Simulation summary

When zinc silicon nitride (space group #187) is calculated with revTPSS, the density of states within about 0.2 eV of the Fermi level is 0.261 states/eV per atom and the mean Fermi velocity is 5.253 10⁵ m/s. When Sr2RuPbO6 (space group #123) (using the Ba2RuPbO6 cell parameters) is calculated with PBEsol, the net magnetic moment is 0.28 μB per atom. When MnPd2 (space group #62) ((001) plane strained biaxially by +1%) is calculated with PBEsol, the longest distance from Mn to its first shell of neighbours is 2.875 Å and the strain normal to the (001) plane is -0.716 %. When Si2GeO6 (space group #21) is calculated with PBE+D2, the mean electron effective mass is 0.54 electron masses. We ran HSE06@PBE on Na6S5O (space group #157) and found that its calculated band gap is 2.10 eV. We ran SevenNet-l3i5 (machine-learned potential) on Pd3Cu3Sn2 (space group #25) and found that its volume is 15.6 Å³ per atom. When Cd2Zn2S3Te (space group #156) is calculated with PET-OMat-S (machine-learned potential), the volume is 25.3 Å³ per atom. We ran PBE+D3(BJ) on GaAl6As7 (space group #160) (+3.38% shear, axes [0001] and [1-100]) and found that its calculated band gap is 1.13 eV. We ran PBE on MoP (space group P-6m2) and found that its volume is 14.5 Å³ per atom. Measurements on it find a volume of 14.35 Å³/atom (diffraction). We ran GFN1-xTB (tight binding) on ordered Si0.625Ge0.375 (space group #215) and found that its shear modulus (Hill average) is 40.94 GPa, its Young's modulus (Hill average) is 104.7 GPa, its elastic constant C11 is 119.0 GPa, its elastic constant C12 is 59.04 GPa, its elastic constant C44 is 50.44 GPa and its Poisson's ratio (Hill average) is 0.279. When orthorhombic perovskite potassium metaniobate is calculated with PBEsol (remark: doubtful), the mean distance to the nearest neighbour is 2.077 Å and the longest distance from K to its first shell of neighbours is 2.960 Å. We ran SevenNet-l3i5 (machine-learned potential) on BiNO4 (space group #141) and found that its formation energy is -0.32 eV per atom. We ran PBEsol on fluorite-type AuIn2 and found that its elastic constant C44 is 25.76 GPa, its Poisson's ratio (Hill average) is 0.360, its longitudinal speed of sound in a polycrystal is 3.172 km/s, its transverse speed of sound in a polycrystal is 1.484 km/s and its elastic Debye temperature is 174.6 K. When AuIn2 (Fm-3m) is measured, the Debye temperature is 187 K (CaF2 type, calorimetric, extrapolated to 0 K). When fcc columbium is calculated with PET-OMAD-S (machine-learned potential) (remark: doubtful: the cell is unstable against strain in DFT), the elastic constant C11 is 6.05 GPa, the elastic constant C12 is 243.9 GPa and the elastic constant C44 is -30.12 GPa. We ran r2SCAN on HgSiN2 (space group #156) (at 5 gigapascals) (remark: doubtful) and found that its density of states within about 0.2 eV of the Fermi level is 0.055 states/eV per atom. When Au2BiS3 (space group #14) is calculated with PBEsol, the mean electron effective mass is 1.18 electron masses.